At the rev-vdW-DF2 level, rhombohedral AlAuIN (R3m, #160) shows a formation energy per atom of -0.32 eV atom⁻¹.
At the PBEsol level, SnGe6Si (Cm) (+1.5% biaxial strain in the (001) plane) shows a lattice constant a of 15.32 Å, a unit-cell parameter b of 4.123 Å, a lattice parameter c of 7.009 Å, a calculated density of 4.962 g/cm^3, a mean NN distance of 2.472 Å and a shortest Sn nearest-neighbour distance of 2.555 Å.
At the r2SCAN level, Ba3Al2Sn2 (Immm) (+2.4% biaxial strain in the (001) plane, other dimensions held) shows a mean NN distance of 3.123 Å, a shortest Al nearest-neighbour distance of 2.555 Å and a longest Al bond length in the first coordination shell of 2.811 Å.
According to PBEsol, AlN (aluminium nitride) has a lowest optical phonon frequency at Γ (imaginary shown as negative) of 235.5 cm⁻¹.
According to revPBE, orthorhombic CoNi2Pt (Pmmm, #47) has a net spin moment of 0.89 μB per atom.
According to PBE, hexagonal Mo3N4W (P-6m2, #187) (under biaxial strain of +3% in the (0001) plane) has a perpendicular strain ε⊥ along the (0001) normal of -1.606 %.
Experimentally, unstrained Cu2S (P43212) has a volume of 15.02 Å³/atom (diffraction). According to r2SCAN, cubic Cu2S (dicopper sulfide) (Pn-3m, #224) (under biaxial strain of -3% in the (001) plane) has a V/N of 19.6 Å³ per atom.
According to PBE, tetragonal Cd2Mg5O7 (I4/mmm, #139) (under biaxial strain of -3% in the (001) plane) has a mh* (harmonic average over directions) of 0.629 m₀, a strain-induced change in total energy of 17.75 meV per atom and a mean in-plane stress σ∥ (positive = tensile) of -9.020 GPa.